Simulation summary

formula  space group  system  theory  remark  result  expt.
GeSi13  Cm  As_Si defect (site 7 of 7), 1 out of 65  AM05  -  calculated maximum gap around the Fermi energy 0.407 eV; calculated HOMO-LUMO energy gap ΔEHL 0.000 eV  -
Zr8Cu2GaPd  P422  -  WC  doubtful: it includes the strain energy of another functional's geometry  excess enthalpy over a mechanical mixture of I422 Zr4CuGa and I422 Zr4CuPd 16.40 meV/atom  -
BiSbSe3  Pmn21  sheet, 3 layers  rVV10  -  energy of cleavage 0.53 J m⁻²  -
CaScSe2  R-3m  (10-10) facet, 4.5 Å thick film  r2SCAN+SOC  -  workfunction 2.96 eV  -
MnAsSe  P21/c  (001) surface, 8.0 Å film  PBEsol  -  magnetic moment per atom 0.40 μB/atom  -
Ti5Fe4Rh  P4/mmm  -  r2SCAN  doubtful  C13 2.23 GPa; C33 178.2 GPa; C44 56.41 GPa; maximum local spin moment 1.699 Bohr magnetons; Poisson's ratio (Hill) 0.089; isotropic aggregate VP 4.744 km s⁻¹  -
β-Mg2SiO4  -  -  HSE06  -  unit-cell parameter a 5.698 Å; lattice constant b 11.43 Å; c lattice constant 8.258 Å  a = 5.694, b = 11.46, c = 8.256 Å (diffraction, on the paper's own axes)
NaMnCl3  R-3  (0001) surface, 12.3 Å film  PBEsol  doubtful: the result may have an error that comes from the set-up or the analysis  maximum local spin moment 4.431 Bohr magnetons  -